Computed values

Formula; Space group; System; Functional; Remark; Result; observed
orthorhombic ZnSiN2; Pna2_1, #33; -0.75% uniaxial strain along [100]; DFT (PBEsol); -; "cell length a 5.201 Å; unit cell dimension b 6.258 Å; c 5.034 Å; ρ_calc 4.925 g/cm³; average nearest-neighbor distance 1.813 Å; d_min(Zn–first shell) 2.023 Å"; ZnSiN2 (Pna21): a = 5.246, b = 6.28, c = 5.022 Å (powder XRD, on the paper's own axes)
21R-SiC; R3m; -0.8% biaxial strain in the (0001) plane; DFT (PBE); -; "cell length a 3.070 Å; c 53.22 Å; ρ_calc 3.218 g/cm³; average nearest-neighbor distance 1.884 Å; d_min(Si–first shell) 1.883 Å; first-shell Si bond distance (max.) 1.901 Å"; "unstrained SiC (21R, R3m): a = 3.073, c = 52.78 Å; unstrained SiC (6H, P63mc): density = 3.22 g/cm³ (ceramic, 298 K, hot-pressed SiC-N grade, minor sintering additives, about 0.6 wt% O)"
Ni2Sn; P63/mmc; at 10 GPa; DFT (r2SCAN); -; "cell length a 4.181 Å; c 5.123 Å; ρ_calc 10.11 g/cm³; average nearest-neighbor distance 2.463 Å; average Sn-site bond length (11 nearest neighbors) 2.614 Å"; -
MoWO6; P4mm; -; DFT (PBE); -; "cell length a 5.312 Å; c 4.095 Å; ρ_calc 5.401 g/cm³; average nearest-neighbor distance 1.812 Å"; -
VO; R-3m, #166; -1% uniaxial strain along [0001]; DFT (PBE); -; "cell length a 3.190 Å; c 6.529 Å; ρ_calc 5.795 g/cm³; average nearest-neighbor distance 2.139 Å; d_min(O–first shell) 2.139 Å; first-shell O bond distance (max.) 2.139 Å"; unstrained VO (rock-salt, Fm-3m): density = 5.758 g/cm³ (287 K)
Pt; -; -; DFT (PBE); -; "cell length a 3.969 Å; ρ_calc 20.73 g/cm³; average nearest-neighbor distance 2.806 Å"; a = 3.92 Å (fcc), density = 21450 kg/m³ (cubic, 293 K)
PtNi3Al4; P4/mmm; -; DFT (PBE); -; "cell length a 2.913 Å; c 12.04 Å; ρ_calc 7.787 g/cm³; average nearest-neighbor distance 2.532 Å; d_min(Pt–first shell) 2.673 Å; first-shell Pt bond distance (max.) 3.139 Å"; -
Bi2OSCl2; P-4m2, #115; -; DFT (PBEsol); -; "cell length a 4.183 Å; c 7.324 Å; ρ_calc 6.957 g/cm³; average nearest-neighbor distance 2.758 Å"; -
Ga2CS; R3m, #160; -1% uniaxial strain along [0001]; DFT (PBE); -; "cell length a 3.515 Å; c 18.46 Å; ρ_calc 4.628 g/cm³; average nearest-neighbor distance 2.082 Å; d_min(Ga–first shell) 1.960 Å; first-shell Ga bond distance (max.) 2.059 Å"; -
MnCoV2O6; R3, #146; -; PBE+U; -; "cell length a 5.140 Å; c 14.07 Å"; -
TaTiS2Se2; C2/m, #12; +1.5% biaxial strain in the (100) plane; PBE+D3(BJ); -; "cell length a 13.09 Å; unit cell dimension b 3.451 Å; c 5.984 Å; ρ_calc 6.192 g/cm³; average nearest-neighbor distance 2.488 Å; d_min(Ta–first shell) 2.472 Å"; -
MnAu; C2/m; -0.5% biaxial strain in the (100) plane; DFT (PBEsol); -; "cell length a 4.856 Å; unit cell dimension b 2.919 Å; ρ_calc 13.50 g/cm³; average nearest-neighbor distance 2.730 Å; d_min(Au–first shell) 2.730 Å; first-shell Au bond distance (max.) 2.919 Å"; -
GeSb2S2Te2; Cm, #8; at 1.5 GPa; DFT (r2SCAN); -; "cell length a 13.04 Å; unit cell dimension b 5.785 Å; c 11.74 Å; ρ_calc 5.252 g/cm³; average nearest-neighbor distance 2.564 Å; d_min(S–first shell) 2.328 Å"; -
MgZnSe2; R3m; -1.5% uniaxial strain along [0001]; DFT (PBEsol); -; "cell length a 4.101 Å; c 19.83 Å; ρ_calc 4.270 g/cm³; average nearest-neighbor distance 2.467 Å; d_min(Mg–first shell) 2.525 Å; first-shell Mg bond distance (max.) 2.560 Å"; -
HfTi2VO8; P2; -1% uniaxial strain along [010]; DFT (LDA); -; "cell length a 5.363 Å; unit cell dimension b 5.294 Å; c 5.549 Å; ρ_calc 5.455 g/cm³; average nearest-neighbor distance 1.901 Å; d_min(V–first shell) 1.876 Å"; -
Al3PAsSb; P3m1, #156; at 4 GPa; DFT (PBE); -; "cell length a 4.035 Å; c 9.934 Å; ρ_calc 3.659 g/cm³; average nearest-neighbor distance 2.427 Å; d_min(P–first shell) 2.354 Å; first-shell P bond distance (max.) 2.425 Å"; -
W4Ag3; Fmm2; -; DFT (PBE); -; "cell length a 3.174 Å; unit cell dimension b 4.460 Å; c 33.06 Å; ρ_calc 15.03 g/cm³; average nearest-neighbor distance 2.735 Å"; -
ordered Sn0.25Ge0.75Te; Cm, #8; -1% biaxial strain in the (001) plane; DFT (r2SCAN); -; "cell length a 7.758 Å; unit cell dimension b 4.216 Å; c 14.49 Å; ρ_calc 6.083 g/cm³; average nearest-neighbor distance 2.843 Å; d_min(Ge–first shell) 2.815 Å"; -
ordered AlP0.5Sb0.5; R3m, #160; -; DFT (PBE); -; "cell length a 4.139 Å; c 20.39 Å; ρ_calc 3.403 g/cm³; average nearest-neighbor distance 2.468 Å; d_min(Sb–first shell) 2.607 Å; first-shell Sb bond distance (max.) 2.677 Å"; -
Ga3Al; I4/mmm; at 8 GPa; DFT (PBE); -; "cell length a 4.047 Å; c 8.009 Å; ρ_calc 5.979 g/cm³; average nearest-neighbor distance 2.847 Å; d_min(Al–first shell) 2.847 Å; first-shell Al bond distance (max.) 2.862 Å"; -
ordered NbS0.5Se1.5; P-6m2, #187; -; PBE+D3(BJ); -; "cell length a 3.398 Å; c 24.78 Å; ρ_calc 6.097 g/cm³; average nearest-neighbor distance 2.552 Å; d_min(Se–first shell) 2.590 Å; first-shell Se bond distance (max.) 2.607 Å"; -
ordered MoS1.5Te0.5; Imm2, #44; -; PBE+D3(BJ); -; "cell length a 3.229 Å; unit cell dimension b 25.65 Å; c 5.553 Å; ρ_calc 6.003 g/cm³; average nearest-neighbor distance 2.450 Å; d_min(Te–first shell) 2.694 Å"; -
AuCr2GaO4; C2/m, #12; -1% biaxial strain in the (001) plane; DFT (PBEsol); not the ground state; "cell length a 12.50 Å; unit cell dimension b 2.898 Å; c 5.061 Å; ρ_calc 7.936 g/cm³; average nearest-neighbor distance 1.988 Å; d_min(O–first shell) 1.945 Å"; -
HfTe2; P-3m1, #164; -1% biaxial strain in the (0001) plane; PBE+D3(BJ); -; "cell length a 3.850 Å; c 6.599 Å; ρ_calc 8.504 g/cm³; average nearest-neighbor distance 2.866 Å; d_min(Te–first shell) 2.866 Å; first-shell Te bond distance (max.) 2.866 Å"; unstrained HfTe2 (hexagonal, P-3m1): a = 3.95, c = 6.66 Å
YLuTa2O8; C2, #5; +2% uniaxial strain along [010]; DFT (r2SCAN); -; "cell length a 6.942 Å; unit cell dimension b 11.13 Å; c 5.030 Å; ρ_calc 8.514 g/cm³; average nearest-neighbor distance 1.960 Å; d_min(Ta–first shell) 1.867 Å"; -
PbSn; I-4m2; at 4 GPa; DFT (PBE); -; "cell length a 5.957 Å; c 3.219 Å; ρ_calc 9.477 g/cm³; average nearest-neighbor distance 3.085 Å; d_min(Pb–first shell) 3.085 Å; first-shell Pb bond distance (max.) 3.219 Å"; -
LiMnSeTe; Cm, #8; +3% uniaxial strain along [100]; DFT (PBEsol); -; "cell length a 7.998 Å; unit cell dimension b 3.291 Å; c 8.088 Å; ρ_calc 4.596 g/cm³; average nearest-neighbor distance 2.513 Å; d_min(Se–first shell) 2.446 Å"; -
GaScAl2O6; Imm2, #44; -; DFT (r2SCAN); -; "cell length a 5.175 Å; unit cell dimension b 7.416 Å; c 4.861 Å; ρ_calc 4.712 g/cm³; average nearest-neighbor distance 1.879 Å"; -
Ho9V4Ge; P63/mmc; -; DFT (PBE); -; "cell length a 9.115 Å; c 9.773 Å"; -
La2CoO4; I4/mmm, #139; -; DFT (PBEsol); -; "cell length a 3.766 Å; c 12.68 Å; ρ_calc 7.404 g/cm³; average nearest-neighbor distance 2.121 Å; d_min(O–first shell) 1.883 Å; first-shell O bond distance (max.) 2.349 Å"; -
CoFe; Pm-3m, #221; -; DFT (LDA); -; "cell length a 2.764 Å; ρ_calc 9.021 g/cm³; average nearest-neighbor distance 2.394 Å"; a = 2.857 Å (CsCl type), density = 8.23 g/cm³ (wairauite, calculated from X-ray cell)
MoTe2; -; sheet, +0.75% uniaxial strain in its plane, at right angles to a shortest lattice vector; DFT (PBE); -; "cell length a 3.431 Å; unit cell dimension b 6.409 Å; average nearest-neighbor distance 2.739 Å; distance between the outermost atomic planes 4.119 Å; d_min(Mo–first shell) 2.698 Å; first-shell Mo bond distance (max.) 2.905 Å"; -